{"formula": "L21 TiFe2Sn", "xc": "r²SCAN", "E_f [eV atom⁻¹]": -0.07}
{"formula": "CaSiGe", "sg": "R3m", "xc": "LDA", "remark": "doubtful: it includes the strain energy of another functional's geometry", "E_f [eV atom⁻¹]": -0.48}
{"formula": "hexagonal CsCoCl3 (cesium cobalt trichloride)", "sg": "P63/mmc", "xc": "MACE-MPA-0 (machine-learned potential)", "E_f [eV atom⁻¹]": -1.31}
{"formula": "NbPO5", "sg": "P4/nmm", "xc": "WC", "E_f [eV atom⁻¹]": -2.49}
{"formula": "orthorhombic MgSn2O5", "sg": "Cmcm", "xc": "PBEsol", "remark": "doubtful: it includes the strain energy of another functional's geometry", "E_f [eV atom⁻¹]": -1.99}
{"formula": "HfGe2Si3N8", "sg": "Cm", "xc": "PBE", "remark": "doubtful", "E_f [eV atom⁻¹]": -0.49}
{"formula": "rhombohedral LuSc3Ga2Al2O12", "sg": "R3", "xc": "r²SCAN", "E_f [eV atom⁻¹]": -3.22}
{"formula": "tetragonal NbP (niobium phosphide)", "sg": "I41md", "xc": "PBEsol", "E_f [eV atom⁻¹]": -1.11}
{"formula": "fluorite-type CoSi2", "sg": "Fm-3m", "xc": "PBE", "remark": "doubtful: it includes the strain energy of another functional's geometry", "E_f [eV atom⁻¹]": -0.41, "expt.": "formation enthalpy = -98.7 kJ/mol (powder, 298 K, Knudsen effusion mass spectrometry)"}
{"formula": "beta-AlGaO3", "xc": "PBE", "E_f [eV atom⁻¹]": -2.43}
{"formula": "orthorhombic Na2AlGaF8", "sg": "Amm2", "xc": "PBEsol+D3", "remark": "doubtful: it includes the strain energy of another functional's geometry", "E_f [eV atom⁻¹]": -3.04}
{"formula": "trigonal Na3Ta2NbO9", "sg": "P-3m1", "xc": "PBE", "E_f [eV atom⁻¹]": -2.61}
{"formula": "cubic FeNi3O4", "sg": "Pm-3m", "xc": "revTPSS", "remark": "not the ground state; doubtful: it includes the strain energy of another functional's geometry", "E_f [eV atom⁻¹]": -0.65}
{"formula": "Sn3GeTeS3Se4", "case": "sheet", "xc": "r²SCAN", "remark": "doubtful: it includes the strain energy of another functional's geometry", "E_f [eV atom⁻¹]": -0.32}
{"formula": "rhombohedral BiSb7Te12", "sg": "R3m", "xc": "LDA", "E_f [eV atom⁻¹]": -0.14}
{"formula": "monoclinic RuPtGeSi", "sg": "P21", "xc": "LAK", "remark": "doubtful: it includes the strain energy of another functional's geometry", "E_f [eV atom⁻¹]": -0.33}